DFT results

formula	space group	case	functional	remark	result	lab value
monoclinic C3Ta2V	C2/c	-	GGA-PBEsol	-	formation energy -0.59 eV atom⁻¹	-
R8 Ge	-	neutral vacancy (V_Ge) (site 1 of 2), 32-atom cell, from the pure elements	Tersoff (force field)	-	formation energy 3.45 eV	-
tr3-CaSi2	-	gallium atom occupying a silicon lattice site (Ga_Si), under -1.2% of biaxial strain in the (0001) plane, 1 in 32	PET-OMat-S (machine-learned potential)	-	substitution energy E_sub 0.42 eV	-
orthorhombic CoNi4Si10	Immm	zinc atom occupying a nickel lattice site (Zn_Ni) (site 2 of 2), 1 in 8	AM05	-	near-Fermi-level density of states (DOS, window half-width ≈ 0.4 eV) 0.284 states/eV per atom	-
hexagonal Au3Zn	P-6m2	-	GGA-PBE	-	cell parameter a 2.955 Å; unit-cell edge length c 9.086 Å; calculated density 15.86 g/cm³; average nearest-neighbor distance ⟨dNN⟩ 2.771 Å; mean interatomic distance between gold and its 12 nearest neighbouring atoms 2.921 Å	-
orthorhombic In2Sc2Se3Te3	Imm2	-	GGA-PBEsol	-	formation energy -0.76 eV atom⁻¹	-
gamma-InSe	R3m	2D sheet, 1 layer	vdW-DF-cx	-	ionization energy 6.01 eV	-
monoclinic BInN4Sc2	Cm	(010) face, 3.4 Å film	GGA-PBE	doubtful: it includes the strain energy of another functional's geometry	E_surf 0.45 J m⁻²	-
orthorhombic K4NO11Sb2Ta2	Amm2	close pair	r²SCAN	-	cell spin magnetic moment 2 μB; largest local magnetic moment (spin contribution) 0.706 μB	-
MoW3Te8	-	sheet	PET-OMat-S (machine-learned potential)	-	formation energy -0.14 eV atom⁻¹	-
rhombohedral CdHgS5Zn3	R3m	-	GGA-PBEsol	-	cell parameter a 3.910 Å; unit-cell edge length c 48.67 Å; calculated density 5.177 g/cm³; average nearest-neighbor distance ⟨dNN⟩ 2.372 Å; closest atom–atom distance 2.312 Å	-
monoclinic AlGaN6Sc2Y2	C2	-	GGA-PBEsol	-	mean interatomic distance between aluminum and its 6 nearest neighbouring atoms 2.163 Å; mean interatomic distance between gallium and its 6 nearest neighbouring atoms 2.270 Å	-
TiGaAl	I-4m2	Sn substituting for Al (next to 8 Al and 4 Ti), 1 in 8	GGA-PBE	-	substitution energy E_sub 1.07 eV	-
stishovite (O2Si)	P4_2/mnm	-	r²SCAN	-	calculated min. direct gap 6.482 eV	optical gap 8.75 eV (single crystal, 290 K, optical absorption threshold)
tetragonal AlInSb2	I-42d	neutral indium on the antimony site (In_Sb), 32-atom cell, from the pure elements	PET-OMAD-S+D3(BJ) (machine-learned potential)	-	formation energy 1.83 eV	-
monoclinic GaIn3Se4	Cm	-	MACE-MPA-0+D3(BJ) (machine-learned potential)	-	lowest optical phonon frequency at Γ (imaginary shown as negative) 45.35 1/cm	-